compound & symmetry & method & remark & result & experiment \\
\hline
wurtzite boron phosphide & - & PBE & - & elastic constant C33 450.2 GPa; elastic constant C44 134.6 GPa; Poisson's ratio (Hill average) 0.123; Vickers hardness (empirical estimate) 24.60 GPa; longitudinal speed of sound in a polycrystal 11.33 km/s; transverse speed of sound in a polycrystal 7.429 km/s & BP (F-43m): Poisson's ratio 0.19, Vickers hardness 33 GPa (indentation) \\
ZrWN$_{2}$ & P-3m1, trigonal & PBEsol & - & elastic constant C33 728.1 GPa; elastic constant C44 239.8 GPa; Poisson's ratio (Hill average) 0.256; longitudinal speed of sound in a polycrystal 6.979 km/s; transverse speed of sound in a polycrystal 3.997 km/s; elastic Debye temperature 597.1 K & - \\
MgBe2As2 & P-3m1 & rSCAN & - & elastic constant C33 165.9 GPa; elastic constant C44 33.79 GPa; Poisson's ratio (Hill average) 0.238; longitudinal speed of sound in a polycrystal 6.135 km/s; transverse speed of sound in a polycrystal 3.598 km/s; elastic Debye temperature 473.0 K & - \\
GaAl$_{2}$P$_{3}$ & P3m1, trigonal & r2SCAN & - & elastic constant C33 176.6 GPa; elastic constant C44 47.95 GPa; Poisson's ratio (Hill average) 0.250; Vickers hardness (empirical estimate) 8.143 GPa; longitudinal speed of sound in a polycrystal 7.422 km/s; transverse speed of sound in a polycrystal 4.285 km/s & - \\
BaPbZr$_{2}$O$_{6}$ & P4/mmm, tetragonal & r2SCAN & - & elastic constant C33 324.1 GPa; elastic constant C44 75.83 GPa; Poisson's ratio (Hill average) 0.270; longitudinal speed of sound in a polycrystal 6.389 km/s; transverse speed of sound in a polycrystal 3.585 km/s; elastic Debye temperature 485.4 K & - \\
CdI2-type magnesium iodide & - & PBE+D4 & - & elastic constant C33 21.98 GPa; elastic constant C44 5.67 GPa; Poisson's ratio (Hill average) 0.253 & - \\
ZnCl2 & R-3m & r²SCAN+D3(BJ)-ATM & - & elastic constant C33 23.80 GPa; elastic constant C44 5.38 GPa; Poisson's ratio (Hill average) 0.287 & - \\
ordered GaSe$_{0.5}$S$_{0.5}$ & P-3m1, trigonal & revPBE+D3(BJ) & - & elastic constant C33 59.04 GPa; elastic constant C44 12.64 GPa; Poisson's ratio (Hill average) 0.250 & - \\
epsilon-InSe & P-6m2 & PBE+D3(BJ) & - & elastic constant C33 33.18 GPa; elastic constant C44 10.30 GPa & - \\
germanium monosulfide & R3m, rhombohedral & PBE & - & elastic constant C33 32.20 GPa; elastic constant C44 34.57 GPa; Poisson's ratio (Hill average) 0.214; longitudinal speed of sound in a polycrystal 4.160 km/s; transverse speed of sound in a polycrystal 2.509 km/s; elastic Debye temperature 299.1 K & - \\
ordered Ba$_{0.5}$Sr$_{0.5}$F$_{2}$ & P4/mmm, tetragonal & LDA & - & elastic constant C33 137.8 GPa; elastic constant C44 34.35 GPa; Poisson's ratio (Hill average) 0.325; longitudinal speed of sound in a polycrystal 5.161 km/s; transverse speed of sound in a polycrystal 2.628 km/s; elastic Debye temperature 343.4 K & - \\
hcp palladium & P6$_{3}$/mmc, hexagonal & PBEsol & - & elastic constant C33 302.7 GPa; elastic constant C44 33.95 GPa; Poisson's ratio (Hill average) 0.399; longitudinal speed of sound in a polycrystal 4.670 km/s; transverse speed of sound in a polycrystal 1.917 km/s; elastic Debye temperature 263.9 K & Pd (Fm-3m): Poisson's ratio 0.39 (polycrystal, 295 K); Pd (cubic, Fm-3m): longitudinal speed of sound 4.64 km/s (0 K); Pd (fcc, Fm-3m): transverse speed of sound 1900 m/s, Debye temperature 275 K (298 K, calorimetric) \\
Pb3Si & P3m1 & PBE+D3 & - & elastic constant C33 53.37 GPa; elastic constant C44 8.59 GPa; Poisson's ratio (Hill average) 0.336; longitudinal speed of sound in a polycrystal 2.381 km/s; transverse speed of sound in a polycrystal 1.185 km/s; elastic Debye temperature 119.0 K & - \\
RuO2 & P42/mnm & LDA & - & elastic constant C33 627.2 GPa; elastic constant C44 116.3 GPa & - \\
3R-tungsten diselenide & - & GFN1-xTB (tight binding) & doubtful: it relaxed to a cell whose proportions differ from the given one's by over 8% & elastic constant C33 68.55 GPa; elastic constant C44 17.98 GPa & - \\
ordered Ba$_{0.5}$Ca$_{0.5}$SnO$_{3}$ & P4/mmm, tetragonal & PBE & - & elastic constant C33 267.4 GPa; elastic constant C44 69.47 GPa; Poisson's ratio (Hill average) 0.258; longitudinal speed of sound in a polycrystal 6.407 km/s; transverse speed of sound in a polycrystal 3.659 km/s; elastic Debye temperature 501.6 K & - \\
lithium bismuthate & R-3c, rhombohedral & PBEsol & - & elastic constant C33 165.8 GPa; elastic constant C44 78.86 GPa; Poisson's ratio (Hill average) 0.266; longitudinal speed of sound in a polycrystal 5.250 km/s; transverse speed of sound in a polycrystal 2.965 km/s; elastic Debye temperature 428.9 K & - \\
ordered Sc$_{0.5}$In$_{0.5}$N & P-6m2, hexagonal & PBEsol & - & elastic constant C33 250.6 GPa; elastic constant C44 97.57 GPa & - \\
hexagonal gallium nitride & - & PBE & - & elastic constant C33 355.7 GPa; elastic constant C44 87.57 GPa; Poisson's ratio (Hill average) 0.248; Vickers hardness (empirical estimate) 15.32 GPa; longitudinal speed of sound in a polycrystal 7.191 km/s; transverse speed of sound in a polycrystal 4.160 km/s & C33 387 GPa (wurtzite, 300 K), C44 105 GPa (single crystal, 300 K), Poisson's ratio 0.255 (isotropic average of measured elastic constants), nanoindentation hardness 15.5 GPa (wurtzite, 300 K), longitudinal speed of sound 7.8 km/s (from the single-crystal elastic constants), transverse speed of sound 4.444 km/s (single crystal, average of measured single-crystal elastic constants) \\
In$_{3}$BP$_{2}$As$_{2}$ & R3m, rhombohedral & PBE & - & elastic constant C33 140.5 GPa; elastic constant C44 27.53 GPa; Poisson's ratio (Hill average) 0.304; Vickers hardness (empirical estimate) 4.161 GPa; longitudinal speed of sound in a polycrystal 4.480 km/s; transverse speed of sound in a polycrystal 2.377 km/s & - \\
W$_{2}$MoN$_{3}$ & P-6m2, hexagonal & r2SCAN & - & elastic constant C33 666.4 GPa; elastic constant C44 91.46 GPa & - \\
ordered Mg$_{0.5}$Zn$_{0.5}$O & P3m1, trigonal & LDA & - & elastic constant C33 185.0 GPa; elastic constant C44 44.61 GPa; Poisson's ratio (Hill average) 0.361; longitudinal speed of sound in a polycrystal 6.825 km/s; transverse speed of sound in a polycrystal 3.186 km/s; elastic Debye temperature 473.7 K & - \\
RbLaSn2O6 & P4/mmm & PBEsol & - & elastic constant C33 301.5 GPa; elastic constant C44 83.08 GPa; Poisson's ratio (Hill average) 0.255; longitudinal speed of sound in a polycrystal 6.360 km/s; transverse speed of sound in a polycrystal 3.646 km/s; elastic Debye temperature 505.7 K & - \\
NbZr2O6 & P-3m1 & PBEsol & - & elastic constant C33 333.3 GPa; elastic constant C44 136.8 GPa; Poisson's ratio (Hill average) 0.336; longitudinal speed of sound in a polycrystal 7.812 km/s; transverse speed of sound in a polycrystal 3.887 km/s; elastic Debye temperature 589.5 K & - \\